{"formula": "NaI", "sg": "Fm3̄m", "xc": "PBEsol", "calculated smallest direct gap [eV]": 3.594, "experiment": "band gap = 5.9 eV (at an uncertain temperature)"}
{"formula": "rock-salt RbBr", "xc": "GW (G0W0@PBE)", "calculated smallest direct gap [eV]": 6.935, "experiment": "band gap = 7.4 eV (rocksalt)"}
{"formula": "RbBiS₂", "sg": "R3̄m", "xc": "optB88-vdW", "calculated smallest direct gap [eV]": 1.688}
{"formula": "frankdicksonite (BaF₂)", "xc": "B3LYP", "calculated smallest direct gap [eV]": 9.210, "experiment": "smallest direct gap = 11.0 eV (far-UV reflectance)"}
{"formula": "CdCSe3", "sg": "R-3c", "xc": "PBE0@PBE", "calculated smallest direct gap [eV]": 2.093}
{"formula": "3C-SiC", "xc": "HSE06", "calculated smallest direct gap [eV]": 5.756, "experiment": "smallest direct gap = 6.0 eV (cubic, 300 K)"}
{"formula": "BaCu2Se2", "sg": "I4/mmm", "case": "on the lattice of BaCu2S2", "xc": "r2SCAN", "calculated smallest direct gap [eV]": 0.436, "experiment": "unstrained BaCu2Se2 (Pnma): band gap = 1.63 eV (diffuse reflectance)"}
{"formula": "cubic AlP", "case": "+1.6% uniaxial strain along [001]", "xc": "GW (G0W0@PBE)", "calculated smallest direct gap [eV]": 4.129, "experiment": "unstrained AlP (cubic, F-43m): smallest direct gap = 3.6 eV (4.2 K, at Γ point)"}
{"formula": "antifluorite Na2S", "sg": "Fm-3m", "case": "-1% biaxial strain in the (001) plane", "xc": "HSE06@PBE", "calculated smallest direct gap [eV]": 3.540}
{"formula": "antifluorite Na₂Se", "sg": "Fm3̄m", "case": "at 1 GPa", "xc": "GW (G0W0@PBEsol)", "calculated smallest direct gap [eV]": 3.782}
{"formula": "α-GaN", "case": "-2% biaxial strain in the (0001) plane", "xc": "GW (G0W0@PBEsol)", "calculated smallest direct gap [eV]": 3.248, "experiment": "unstrained GaN (P63mc): band gap = 3.5 eV (bulk)"}
{"formula": "marcasite-type FeSe2", "sg": "Pnnm", "xc": "r2SCAN", "calculated smallest direct gap [eV]": 1.286}